Simulation summary

FeCoRhSbAs4 (space group Cc, no. 9) was studied in r2SCAN+rVV10, where its volume equals 16.8 Å³/atom.
Within DFT (r2SCAN), Li2O (space group Fddd, no. 70) is found to have a volume of 8.3 Å³/atom. As measured, Li2O (Fm-3m) has a volume of 8.23 Å³/atom (diffraction).
TiMnFeAl (space group F-43m, no. 216) was studied in DFT (r2SCAN), where its volume equals 13.8 Å³/atom.
Mo11Si5 (space group Fmm2, no. 42) (non-spin-polarized) was studied in DFT (r2SCAN), where its volume equals 14.5 Å³/atom.
LaBi3O6 (space group C2, no. 5) was studied in r2SCAN+rVV10, where its volume equals 17.9 Å³/atom.
Within DFT (r2SCAN), Ba2SiSb6 (space group C2/c, no. 15) is found to have a volume of 34.8 Å³/atom.
Within r2SCAN+rVV10, NiSb2Te5 (space group R-3m) is found to have a volume of 28.1 Å³/atom.
Within DFT (r2SCAN), CaTiVCoCu (space group P-3m1, no. 164) is found to have a volume of 19.0 Å³/atom.
Within r2SCAN+U, Sr2LuMn2FeO9 (space group Pnma) is found to have a volume of 11.2 Å³/atom.
Within DFT (r2SCAN), Sr2NiO4 (space group I4/mmm, no. 139) is found to have a volume of 12.7 Å³/atom.
MgRu2Te5 (space group Pmn21, no. 31) was studied in r2SCAN+rVV10, where its volume equals 23.5 Å³/atom.
Within DFT (r2SCAN), Sr3Mo2Al3 (space group Pmmn) is found to have a volume of 29.3 Å³/atom.